DFT results

When rhombohedral NbSn (R-3m, rhombohedral) is calculated with PET-OMat-S (machine-learned potential), the cell volume per atom is 20.5 Å³/atom. When AgRbLi2Te2 (P4mm) is calculated with vdW-DF, the second-order elastic constant C11 is 44.70 GPa, the second-order elastic constant C12 is 4.59 GPa, the second-order elastic constant C13 is 12.53 GPa, the second-order elastic constant C33 is 30.21 GPa and the second-order elastic constant C44 is -2.18 GPa. When monoclinic Mg2Mn2S3Te (Cm, monoclinic) (++− spin pattern) is calculated with LDA+U, the maximum spin magnetic moment on a single atom is 4.251 Bohr magnetons and the energy relative to the ferromagnetically initialized state is -67.56 meV per Mn atom. We ran GGA-PBEsol on rhombohedral NiGeO3 (R-3, rhombohedral) (R-3-ordered, unlike-pair fraction 62%) (remark: not the ground state) and found that its second-order elastic constant C44 is 73.07 GPa, its ω_max(Γ) of the simulation cell is 658.8 cm-1, its maximum spin magnetic moment on a single atom is 1.544 Bohr magnetons, its configurational energy relative to the ordered R-3 structure containing 25% unlike pairs is 115.7 meV per atom, its Poisson's ratio from the Hill-averaged bulk and shear moduli is 0.330 and its longitudinal wave velocity of the polycrystalline aggregate is 6.884 km/s. When Ru2PdNiSiGe3 (P1) (P1 order with 50% unlike pairs) is calculated with N12, the N(E) within ~0.4 eV of EF is 0.391 states/eV per atom. When monoclinic Y2CoIr2Pd (C2/m, monoclinic) is calculated with HISS (remark: not the ground state), the magnetic moment is 0.41 Bohr magnetons per atom. When orthorhombic Ag2CoGeSe4 (Pmn21, orthorhombic) (two-up, two-down spin sequence) is calculated with r²SCAN, the maximum spin magnetic moment on a single atom is 2.333 Bohr magnetons and the relative energy vs. the run started with all spins parallel is -6.476 meV per Co atom. When orthorhombic SbNO (I212121, orthorhombic) (-4.5% uniaxial deformation along [001]) is calculated with HLE17, the average electron effective mass is 0.70 m_0. When Fe3CoMn2 (C2/m) is calculated with PBEsol+DMFT, the largest screened d-shell local moment in the paramagnetic phase is 0.921 Bohr magnetons, the largest instantaneous d-shell magnetic moment is 2.262 Bohr magnetons and the quasiparticle mass enhancement factor m*/mb is 2.003. When rhombohedral Cd4SnTe5 (R-3m, rhombohedral) is calculated with r²SCAN, the formation energy from the elements is -0.39 eV per atom. When orthorhombic Ag2GeS3 (Cmc21, orthorhombic) is calculated with LDA, the calculated minimum direct band gap is 0.571 eV. In the lab, it shows a smallest direct gap of 2.13 eV (powder, UV-vis diffuse reflectance). When Na2IrF6 (P-31m) (at 10 GPa) is calculated with HSE (remark: doubtful), the calculated bandgap is 1.99 eV.